When C₆CrMo₂NbW₂ (space group Cm) is calculated with MS-B86bl, the density of states within about 0.4 eV of the Fermi energy is 0.340 states/eV per atom and the energy of mixing ΔE_mix (reference states: WMoCrC₃ and WMoNbC₃, both in space group Amm2) is 0.771 meV/atom. We ran MACE-MPA-0 (machine-learned potential) on AgO₆SbSr₂ (space group I4/m) and found that its volume is 14.1 Å^3/atom. When Ga substituting for Zn in BaNi3Zn2 (space group P6/mmm) (16.7% Ga) is calculated with r²SCAN, the density of states within about 0.4 eV of the Fermi energy is 0.466 states/eV per atom. When a (10-10) film of Sr6RhSb2 (about 8 Å thick (on the ordered crystal's own axes), with Ca for the outermost Sr) is calculated with r²SCAN, the work function φ is 2.78 eV. In the lab, MgO2 (Pa-3) shows an optical gap of 4.41 eV (nanostructure, UV-Vis absorption). When Pd substituting for Mg (PdMg) in cubic magnesium peroxide (1/16 substitution) is calculated with HISS, the calculated maximum bandgap in the neighbourhood of the Fermi energy is 4.614 eV, the calculated HOMO-LUMO gap is 4.614 eV, the total spin magnetic moment of the cell is 2 μ_B and the maximum spin magnetic moment on a single atom is 1.469 μ_B. We ran HSE06 on Zn substituting for Ti (ZnTi) in L21 AlCu₂Ti (1/8 substitution) and found that its density of states within about 0.4 eV of the Fermi energy is 0.299 states/eV per atom. When Br₄CdGe (space group C2/m) is calculated with r²SCAN+rVV10, the me* is 0.47 m0. When BaFe₂Se₄(101) surface (space group I4/m) (slab thickness = 4.3 Å) is calculated with r²SCAN (remark: not the ground state; doubtful), the mean nearest-neighbour (NN) spacing is 2.349 Å, the distance between the top and bottom atomic planes of the slab is 2.949 Å and the minimum interatomic distance is 2.183 Å. Experimentally, BiLaOS2 (P4/nmm) has an optical gap of 1.0 eV (from a Tauc plot that assumes a direct transition, at an unstated temperature, by diffuse reflectance, on a powder). When tetragonal BiLaOS₂ is calculated with rev-vdW-DF2, the calculated band gap is 0.81 eV. We ran vdW-DF3-opt1 on Y substituting for Au (YAu) in L12 AuCu₃ (1/8 substitution) (remark: doubtful: it includes the strain energy of another functional's geometry) and found that its ΔE_sub is 0.12 eV. We ran HSE12s on Cd substituting for Tl (CdTl) in F₆Tl₂Zr (space group P3̄m1) (1/6 substitution) and found that its calculated maximum bandgap in the neighbourhood of the Fermi energy is 3.022 eV, its calculated HOMO-LUMO gap is 1.763 eV, its total spin magnetic moment of the cell is 1 μ_B and its maximum spin magnetic moment on a single atom is 0.403 μ_B. We ran HSE06+D3 on a 2D sheet of PtSSe₃Sn (space group Cm) (2-layer-thick film) (remark: doubtful) and found that its electron affinity is 4.83 eV. When Al₂FePd(110) surface (space group P4/mmm) (slab thickness = 4.1 Å) is calculated with PBEsol, the surface energy per unit area is 1.91 J m-2. We ran PBEsol+DMFT on the (0001) surface of Fe3Co4Ge2 (space group P-3m1) (7.4 Å film) and found that its largest long-lived d-shell local moment in the paramagnetic state is 2.680 μ_B and its largest unscreened (instantaneous) d-shell local moment is 2.816 μ_B. When Zn substituting for Ga (site 2 of 3) in Ba2In3Ga4Sn (space group C222) (1 in 12) is calculated with r²SCAN, the density of states within about 0.4 eV of the Fermi energy is 0.289 states/eV per atom. When B19 MoRh(100) surface (slab thickness = 13.1 Å) is calculated with HSE06 (remark: doubtful: it includes the strain energy of another functional's geometry), the surface energy per unit area is 2.49 J m-2.